First-principles data

We ran LDA (VWN) on orthorhombic Cd₃SSe₂ (Immm) and found that its computed band gap is 0.00 eV.
We ran LDA on CsCl-type LiPd and found that its volume is 12.1 Å³/atom. In the lab, it shows a volume of 13.19 Å³/atom (diffraction).